DFT results

compound	space group	system	method	remark	result	lab value
La2SiO	P4/nmm	-	DFT-r2SCAN	-	magnetization M 0.00 Bohr magnetons per atom	-
GeSiAs2	Cm	-	TASK	-	calculated bandgap 1.53 eV	-
BaGe2P2	R-3m	-	DFT-r2SCAN	-	magnetization M 0.00 Bohr magnetons per atom	-
Tm6C2O2N	P-3m1	spin-orbit: if heavy	DFT-r2SCAN	-	ρ_ph(300 K) along the best-conducting direction (r2SCAN, SOC-corrected where applicable) 22.12 μΩ-cm; maximum-to-minimum directional resistivity ratio from r2SCAN with any spin-orbit coupling correction 5.96; Ziman resistivity ρ_e-ph at T = 77 K (r²SCAN plus SOC correction, if any) 3.30 μΩ-cm; r2SCAN phonon-limited temperature coefficient of resistivity α at room temperature with any correction for spin-orbit coupling 0.424 % per K; Drude relaxation time at room temperature (r2SCAN, with any spin-orbit correction) 15.4 fs; Drude plasma frequency calculated with r2SCAN 3.23 eV	-
Sn2SiS4	Pnma	-	DFT-r2SCAN	-	magnetization M 0.00 Bohr magnetons per atom	-
MgZn3Sb4	P21	-	r²SCAN+rVV10	-	magnetization M 0.00 Bohr magnetons per atom	-
NbOF	P63mc	-	r²SCAN+rVV10 with independent particles and HSE06's gap, at long wavelengths	-	IPA birefringence Δn(0) in the static limit 1.295; static refractive index in the independent-particle approximation 2.89	-
LaB3O6	C2/c	-	DFT-r2SCAN	-	cell volume per atom 10.6 Å³ per atom	volume = 10.60 Å³/atom (diffraction)
SmTiN2	Pmmn	-	DFT-r2SCAN	-	bulk elastic modulus 188 GPa	-
Pt2B	R-3m	-	rev-vdW-DF2	-	magnetization M 0.00 Bohr magnetons per atom	-
pyrite-type MgTe2	Pa-3	temperature: 600, bands: hse06, doping: 21	r²SCAN's bands fitted to HSE06's (with spin-orbit coupling)	-	HSE06+SOC band gap of the bands used (negative for band overlap) 1.81 eV	-
WB4	P63/mmc	-	DFT-r2SCAN	-	E_form -0.24 eV/atom	-
Li2PtSb	F-43m	-	DFT-r2SCAN	-	electron-phonon resistivity at 300 K 16.6 μΩ-cm	-
NdOCl	P4/nmm	-	DFT-HSE06	4f levels left out	calculated bandgap 6.00 eV	NdOCl (P4/nmm): band gap = 4.57 eV (nanostructure)
Lu3SbTe2	P-3m1	-	vdW-DF-cx	-	E_form -1.13 eV/atom	-
LiGa2SbTe2	I-4m2	(001) surface	r²SCAN+rVV10	-	surface formation energy 0.45 J m-2	-
NiIn2O4	P4122	-	r²SCAN+U	-	ρ 6.73 g/cc; decomposition energy (negative if stable) 39 meV/atom	-
NbO2I	Cm	-	G0W0 with spin-orbit coupling	-	calculated bandgap 2.56 eV	-
SnS	R3m	-	DFT-HSE06	-	calculated direct gap E_g^dir 0.28 eV	SnS (orthorhombic, Pnma): smallest direct gap = 1.3 eV (approximate)
Ca2Hf3O8	R-3m	-	DFT-r2SCAN	-	ρ 6.71 g/cc; decomposition energy (negative if stable) 78 meV/atom; crystal binding energy relative to isolated atoms 7.15 eV/atom	-
DyTaON2	Pna21	-	r²SCAN with the gap of HSE06, with independent particles	-	optical constant k of the film at 193 nm 1.49; film refractive index at 193 nm 2.42	-
AlTi4N5	P3m1	-	DFT-r2SCAN	-	E_form -1.85 eV/atom	-
Li2MgSiTe4	I-4	-	DFT-r2SCAN	-	elastic shear modulus 12 GPa; modulus of elasticity in tension 30 GPa	-
SrCa3O4	Pm-3m	(110) slab	DFT-r2SCAN	-	surface formation energy 1.07 J m-2	-
SiC	Pmn21	-	DD-RSH-CAM	-	calculated bandgap 3.42 eV	SiC (6-layer polytype, P63mc): band gap = 3.02 eV (an indirect gap, less the exciton's binding energy, at 4.2 K, by photoluminescence)
Li2SnS3	C2/m	(131) slab	r²SCAN+rVV10	-	surface formation energy 0.51 J m-2	-
Tb2O(SeO3)2	P42/ncm	-	DFT-r2SCAN	-	elastic shear modulus 52 GPa; modulus of elasticity in tension 135 GPa	-
Mg4HfN4	P-1	-	r²SCAN, averaged at 300 K, over all directions	-	average hole effective mass 3.13 m_0	-
Nb5C4N	I4/m	-	DFT-r2SCAN	-	elastic shear modulus 199 GPa; modulus of elasticity in tension 490 GPa	-
SiB4O8	C2	-	DFT-r2SCAN	-	calculated direct gap E_g^dir 8.87 eV	-
AgCuGa2Se4	I-4	-	DFT-r2SCAN	-	ε_elec from r2SCAN 8.95	-
Zn2TeS	I-42d	-	DFT-HSE06	-	E_form -0.76 eV/atom	-